Computed values

We ran r2SCAN on a monoclinic Gd₂MoO₆(421̄) slab (space group C2/c, monoclinic) and found that its r²SCAN adsorption energy E_ads of molecularly adsorbed CH₄ is -0.30 eV.
When monoclinic Li₄Cr₃Ti₃V₂O₁₆ (space group Cm, monoclinic) is calculated with r2SCAN, the calculated electronic band gap is 0.31 eV.
When tetragonal Zr₃SiO₈ (space group I4̄2m, tetragonal) is calculated with r²SCAN+rVV10, the elongation of the equilibrium morphology is 1, the flatness of the equilibrium crystal shape is 1.08, the area fraction of the dominant facet family in the Wulff shape is 30 %, the average surface energy γ_avg of the Wulff particle is 1.77 J/m^2, the nanoparticle formation energy (size 5 nm) is -3.455 eV/atom and the equilibrium crystal shape (ECS) sphericity Ψ is 0.96.
When a tetragonal CaSc₄Au₅(110) slab (space group P4/mmm, tetragonal) (slab: large) is calculated with r2SCAN, the ΔE_H* (r2SCAN) is -0.711 eV.
When a D019 Zr₃Al(202̄1) slab is calculated with r2SCAN, the surface formation energy is 1.77 J/m^2.
In the lab, CoTeO4 (P21/c) shows a band gap of 2.42 eV (dirutile-type monoclinic, optical absorption spectroscopy). We ran HSE06 on monoclinic CoTeO₄ (space group P2₁/c, monoclinic) and found that its calculated minimum vertical gap between the valence and conduction bands is 2.15 eV, its crystallographic density Dx is 6.22 g/cm^3 and its energy relative to competing phases is -68 meV/atom.
When a tetragonal Zr₂Zn(107) slab (space group I4/mmm, tetragonal) is calculated with r2SCAN, the E_vac − EF is 3.73 eV.
We ran HSE06 on MgZnS2 (space group Pna21) and found that its enthalpy of formation is -1.27 eV/atom.
Measurements on Bi2OS2 (P4/nmm) find a band gap of 0.99 eV (tetragonal layered, CeOBiS2 type, powder, diffuse reflectance) and an optical gap of 0.99 eV (from a Tauc plot that assumes a direct transition, at an unstated temperature, by diffuse reflectance, on a powder). We ran HSE06 on Bi2OS2 (space group P4/nmm) and found that its calculated minimum vertical gap between the valence and conduction bands is 1.28 eV and its calculated electronic band gap Eg with SOC included is 0.65 eV.
When orthorhombic ScAsTe (space group Pnma, orthorhombic) is calculated with HSE06 with spin-orbit coupling where it matters, at 300 K, the hole density-of-states effective mass (HSE06) is 0.97 mₑ.
When LiNdO2 (space group P21/c) is calculated with HSE06 (remark: 4f levels left out), the calculated electronic band gap is 5.07 eV.
When orthorhombic Sc₄AsTe₃ (space group Cmmm, orthorhombic) is calculated with r²SCAN+rVV10, the G is 43 GPa and the elastic modulus is 107 GPa.
We ran HSE06 on cubic Mg(NO₃)₂ (magnesium nitrate) (space group Pa3̄, cubic) and found that its calculated electronic band gap is 5.95 eV.
When LaScO3 (Pnma) is measured, the band gap is 6.0 eV (onset of optical conductivity). When orthorhombic lanthanum scandate is calculated with r2SCAN, the calculated electronic band gap is 4.51 eV.
When tetragonal CuRh₂O₄ is calculated with HSE06, the net magnetic moment μ is 0.00 μ_B/atom.
When a triclinic Hf₇RuO₁₆(101̄) slab (space group P1, triclinic) is calculated with r2SCAN (remark: may be polar), the surface formation energy is 1.47 J/m^2.
In experiments on the (111) surface of Cu (Fm-3m), the work function is 4.89 eV (fcc, single crystal, (111) face). When the (111) facet of Cu (copper) is calculated with r²SCAN+rVV10, the E_vac − EF is 4.96 eV.
When LiHf2N3 (space group Cmcm) is calculated with r2SCAN, the net magnetic moment μ is 0.00 μ_B/atom.
In the lab, Ta (P-421m) shows a volume of 18.41 Å³/atom (diffraction). When A15 tantalum is calculated with r²SCAN+rVV10, the volume is 18.3 A^3/atom.
We ran r2SCAN on an oxygen interstitial (Oᵢ) in trigonal Mn₂Fe₇ (space group P3̄m1, trigonal) (remark: with a doubt in its output) and found that its interstitial oxygen binding energy is 1.96 eV.
When monoclinic CaMg₁₂Zn₂₃O₃₆ (space group Cm, monoclinic) is calculated with r²SCANh, the volume is 11.8 A^3/atom.
When tetragonal LiCoGe (space group P4/nmm, tetragonal) is calculated with r2SCAN, the calculated electronic band gap is 0.00 eV.
When rhombohedral Ca₅Sb₂Te₂ (space group R3̄m, rhombohedral) is calculated with HSE06, the net magnetic moment μ is 0.00 μ_B/atom.
When a neutral O vacancy in Er2Ti2O7 (space group Fd-3m) (O-rich) is calculated with r²SCANh, the formation energy E_f is 5.35 eV.
We ran r²SCAN+rVV10 on rhombohedral In₆Se₃S₂ (space group R3̄m, rhombohedral) and found that its G is 18 GPa and its elastic modulus is 48 GPa.
When Ba3BiO (space group Pm-3m) is calculated with r²SCAN+rVV10, the volume is 31.7 A^3/atom.
When ScSbO4 (space group Cmmm) is calculated with HSE06, the calculated electronic band gap is 3.47 eV.
We ran r2SCAN on rhombohedral Ti₁₂Ga₈ON₃ (space group R32, rhombohedral) (no spin) and found that its enthalpy of formation is -1.10 eV/atom.
We ran r2SCAN on LaZr5N4 (space group C2/m) and found that its volume is 15.9 A^3/atom.
When arsenic incorporated on the selenium sublattice (AsSe) in tetragonal SrNd₂Se₄ (space group I4̄2d, tetragonal) is calculated with the study of a defect (r²SCAN+rVV10, against HSE06's band edges), the energy of formation of the defect with the Fermi energy at the gap centre, in the growth limit that favours it is 0.92 eV.
When hexagonal Sc₄InN₃ (space group P6₃/mmc, hexagonal) (element: N) is calculated with r²SCAN, initial state alone, the average nitrogen 1s XPS binding energy (initial-state estimate) is 396.16 eV and the range of initial-state N 1s binding energies across sites is 0.18 eV.
We ran r2SCAN on rhombohedral BiMgO₃ (space group R3, rhombohedral) and found that its volume is 12.6 A^3/atom.